Simulation summary

PBEsol run on KCuC₂ [P4/mmm] finished: volume = 22 Å³/atom; vs expt.: KCuC2 (P42/mmc): volume = 22.92 Å³/atom (diffraction)
PBEsol run on NaScSe₂ [P6₃/mmc], at the lattice parameters of NaScS₂ finished: elastic constant C33 = 129.2 GPa, elastic constant C44 = 36.59 GPa, Poisson's ratio (Hill average) = 0.305, longitudinal speed of sound in a polycrystal = 5.290 km/s, transverse speed of sound in a polycrystal = 2.804 km/s, elastic Debye temperature = 344.5 K
MACE-MPA-0 (machine-learned potential) run on KBaAgHfS4 [P-42c] finished: energy of formation = -1.3 eV/atom
PBEsol0 run on Ba₄BiTe₂Br [I4/mmm] finished: calculated band gap = 1.7 eV
vdW-DF-cx run on CuGaTe₂ [I4/mcm] finished: volume = 23 Å³/atom
PBEsol run on Hf₂Ge [I4/mcm], [110] axis strained uniaxially by -1.5% finished: energy relative to the unstrained cell = 2.926 meV/atom, uniaxial stress, positive in tension = -3.372 GPa
BEEF-vdW run on Rh₄AuMg₃ [P4/mmm] finished: volume = 16 Å³/atom
PET-OMAD-S (machine-learned potential) run on Al₇P₂AsSb₄ [R3m] finished: bulk modulus = 59 GPa
rVV10 run on IrGeTe₄ [P2/m] finished: density of states within about 0.2 eV of the Fermi level = 0.447 states/eV per atom, shear modulus (Hill average) = 27.85 GPa, Young's modulus (Hill average) = 71.29 GPa, Poisson's ratio (Hill average) = 0.280, longitudinal speed of sound in a polycrystal = 3.398 km/s, transverse speed of sound in a polycrystal = 1.879 km/s
SevenNet-0 (machine-learned potential) run on IrMn2Al3 [P4/mmm] finished: bulk modulus = 95 GPa
rev-vdW-DF2 run on MoWS2Te2 [P-6m2] finished: energy of formation = -0.5 eV/atom
HSEsol run on Ru2CoSi [F-43m] finished: calculated band gap = 0.0 eV